1. Ag₂BeSiS₄ [I-4, No. 82]: r2SCANh volume 19 Å³/atom
2. TaCo₃Ga₂ [P-3m1, No. 164], wavelength: 555, thickness: 200: GGA-PBEsol minimum plasma frequency over polarization directions 1.96 eV, ratio of the two largest principal plasma energies (smaller/larger) 0.87, reflectance (555 nm) 52 %, plasmonic quality factor −ε_1/ε_2 at 555 nm 0.00, color coordinate L* 77, CIE a* -2
3. Pb2MgUO6 [P21/c], wavelength: 193, thickness: 2000, diameter: 80, bias: 5, gap: HSE06, bands: hse06: AMSET (on HSE06's bands) electron mobility (μ_e) in the PD 0.6 cm²/(V s), hole mobility in the photodiode 14.1 cm²/(V s)
4. MnRhGe [Ima2, No. 46]: r2SCAN meta-GGA volume 15 Å³/atom; vs expt.: volume 14.71 Å³/atom (diffraction)
5. Cd₃BeS₄ [Pmn2₁, No. 31], (210) slab: r2SCAN+rVV10 ionisation energy 6.3 eV
6. MgPt₇ [Fm-3m, No. 225]: r2SCAN meta-GGA rigidity modulus 72 GPa, modulus of elasticity in tension 196 GPa
7. corundum-type Mg₄Ta₂O₉: r2SCAN+rVV10 volume 11 Å³/atom; vs expt.: volume 10.82 Å³/atom (diffraction)
8. LiSn₂Te₃ [P-3m1, No. 164], (01-12) slab: r2SCAN+rVV10 specific surface energy 0.3 J/m2